When Pd$_{6}$CoPtNi$_{4}$ intermetallic in Amm2, No. 38 is calculated with PET-OMat-S (machine-learned potential), the atomic volume is 13.6 Å³/atom. We ran r²SCAN on Ag4Mg5Ga in P4/mmm (remark: doubtful: it relaxed to a cell whose proportions differ from the given one's by over 8%) and found that its atomic volume is 18.0 Å³/atom. We ran PET-OMAD-S (machine-learned potential) on SrGe2Se3 in Immm and found that its atomic volume is 24.6 Å³/atom. When Al3B3N3SbP2 in P31m (+1.5% biaxial strain in the (0001) plane) is calculated with HSE06, the atomic volume is 12.6 Å³/atom. When C$_{4}$H$_{12}$Cl$_{2}$CoN$_{20}$ in P4nc, No. 104 is calculated with PBEsol, the atomic volume is 9.8 Å³/atom. When it is measured, the volume is 10.23 Å³/atom (153 K, diffraction). When CHfN$_{3}$Ti$_{3}$ in P4/mmm, No. 123 (uniaxial strain ε = +3% along [110]) is calculated with PET-OMat-S (machine-learned potential), the atomic volume is 10.5 Å³/atom. When Sc$_{6}$PtAl$_{2}$ intermetallic in P$\bar{6}$2m, No. 189 is calculated with MACE-MPA-0 (machine-learned potential), the atomic volume is 21.3 Å³/atom. We ran r²SCAN+D3(BJ) on Mo2Re2S7Se in P3m1 (at 2 GPa) and found that its atomic volume is 17.4 Å³/atom. We ran r²SCAN on Cu$_{2}$ZnVS$_{4}$ (copper zinc vanadium sulfide) in I$\bar{4}$, No. 82 and found that its atomic volume is 18.4 Å³/atom. When MnNiPt$_{6}$ intermetallic in I4/mmm, No. 139 is calculated with MACE-MPA-0 (machine-learned potential), the atomic volume is 14.9 Å³/atom. When Ta4ReTe10 in Cm is calculated with r²SCAN+rVV10, the atomic volume is 26.8 Å³/atom. We ran rigid-ion Morse (force field) on CsCl-type magnesium oxide (at p = 16 GPa) and found that its atomic volume is 8.3 Å³/atom. As measured, MgO (Fm-3m) at ambient pressure has a volume of 9.35 Å³/atom (300 K, diffraction). We ran PBEsol+U on N$_{2}$OZr$_{2}$ in I4/mmm, No. 139 and found that its atomic volume is 17.6 Å³/atom. We ran r²SCAN on CaNaAuGeS4 in C2 and found that its atomic volume is 23.5 Å³/atom. We ran PBEsol on TaV5Rh2 in P-4m2 (-1% biaxial strain in the (001) plane) and found that its atomic volume is 13.6 Å³/atom. We ran mBEEF on Cs$_{2}$NaYbCl$_{6}$ (cesium sodium ytterbium chloride) in Fm$\bar{3}$m, No. 225 and found that its atomic volume is 31.0 Å³/atom.